{"compound": "hexagonal SrNi2Ge", "space_group": "P6_3/mmc", "method": "r2SCAN", "G [GPa]": 36, "Young's modulus [GPa]": 94}
{"compound": "tetragonal Rb2NiO2", "space_group": "I4/mmm", "method": "r²SCAN+U", "G [GPa]": 13, "Young's modulus [GPa]": 34}
{"compound": "tetragonal FeCo4Al3", "space_group": "P4/mmm", "method": "r2SCAN", "G [GPa]": 128, "Young's modulus [GPa]": 315}
{"compound": "hexagonal Co5Ir", "space_group": "P-62m", "method": "r2SCAN", "G [GPa]": 101, "Young's modulus [GPa]": 266}
{"compound": "tetragonal Ga2SiS", "space_group": "I-42d", "method": "r2SCAN", "G [GPa]": 41, "Young's modulus [GPa]": 102}
{"compound": "CCTO (calcium copper titanium oxide)", "measured": "Young's modulus 256 GPa (powder, instrumented indentation)", "method": "r²SCAN+U", "G [GPa]": 124, "Young's modulus [GPa]": 314}
{"compound": "trigonal HgAs2O6", "space_group": "P-31m", "method": "r2SCAN", "G [GPa]": 45, "Young's modulus [GPa]": 122}
{"compound": "Mg2In2SeS4", "space_group": "P-3m1", "method": "r²SCAN+rVV10", "G [GPa]": 20, "Young's modulus [GPa]": 53}
{"compound": "epsilon-Hf3N2", "method": "r2SCAN", "G [GPa]": 151, "Young's modulus [GPa]": 370}
{"compound": "Rb2GeS3", "space_group": "C2/m", "method": "r2SCAN", "G [GPa]": 5, "Young's modulus [GPa]": 15}
{"compound": "orthorhombic CsSmCdSe3", "space_group": "Cmcm", "method": "r2SCAN", "G [GPa]": 15, "Young's modulus [GPa]": 37}
{"compound": "orthorhombic Sr5In2Bi6", "space_group": "Pbam", "method": "r²SCAN+rVV10", "G [GPa]": 21, "Young's modulus [GPa]": 52}
{"compound": "monoclinic SnSiSe3", "space_group": "C2/m", "method": "r²SCAN+rVV10", "G [GPa]": 15, "Young's modulus [GPa]": 37}
{"compound": "BaMg2S3", "space_group": "Cmcm", "method": "r²SCAN+rVV10", "G [GPa]": 29, "Young's modulus [GPa]": 74}
{"compound": "tetragonal LuFe4Al8", "space_group": "I4/mmm", "method": "r2SCAN", "G [GPa]": 91, "Young's modulus [GPa]": 218}
{"compound": "hexagonal TbCu2Al3", "space_group": "P6/mmm", "method": "r2SCAN", "G [GPa]": 79, "Young's modulus [GPa]": 190}
{"compound": "tetragonal V6MnGe", "space_group": "P4/mmm", "method": "r2SCAN", "G [GPa]": 77, "Young's modulus [GPa]": 197}
{"compound": "orthorhombic RbZnBr3", "space_group": "Cmc2_1", "method": "r²SCAN+rVV10", "G [GPa]": 6, "Young's modulus [GPa]": 17}
{"compound": "tetragonal ScTiAs", "space_group": "I4/mmm", "method": "r2SCAN", "G [GPa]": 74, "Young's modulus [GPa]": 183}
{"compound": "tetragonal Fe3Co4Ge", "space_group": "P4/mmm", "method": "r2SCAN", "G [GPa]": 111, "Young's modulus [GPa]": 281}
{"compound": "cubic GdPt3", "space_group": "Pm-3m", "method": "r2SCAN", "G [GPa]": 71, "Young's modulus [GPa]": 189}
{"compound": "tetragonal Ba7In3O2", "space_group": "I4/mmm", "method": "r²SCAN+rVV10", "G [GPa]": 15, "Young's modulus [GPa]": 39}
{"compound": "MgCdZn2Te4", "space_group": "I-4", "method": "r²SCAN+rVV10", "G [GPa]": 18, "Young's modulus [GPa]": 48}
{"compound": "La4Cu3Sb8", "space_group": "I-42m", "method": "r2SCAN", "G [GPa]": 33, "Young's modulus [GPa]": 85}
{"compound": "Zn4TeS3", "space_group": "R3m", "method": "r²SCAN+rVV10", "G [GPa]": 32, "Young's modulus [GPa]": 83}
{"compound": "ZrGe4O10", "space_group": "P-1", "method": "r2SCAN", "G [GPa]": 129, "Young's modulus [GPa]": 327}
{"compound": "pyrochlore Y2Ge2O7", "space_group": "Fd-3m", "method": "r2SCAN", "G [GPa]": 124, "Young's modulus [GPa]": 312.4}
{"compound": "monoclinic YWN3", "space_group": "C2/c", "method": "r2SCAN", "G [GPa]": 47, "Young's modulus [GPa]": 117}
{"compound": "rhombohedral AgRhS2", "space_group": "R-3m", "method": "r²SCAN+rVV10", "G [GPa]": 24, "Young's modulus [GPa]": 66}
{"compound": "rhombohedral CaGaTi(PO4)3", "space_group": "R3c", "method": "r²SCAN+U", "G [GPa]": 63, "Young's modulus [GPa]": 165}
{"compound": "cubic Ti2ReTc", "space_group": "Fm-3m", "method": "r2SCAN", "G [GPa]": 77, "Young's modulus [GPa]": 208}
{"compound": "trigonal NiAuBi2", "space_group": "P-3m1", "method": "r²SCAN+rVV10", "G [GPa]": 28, "Young's modulus [GPa]": 76}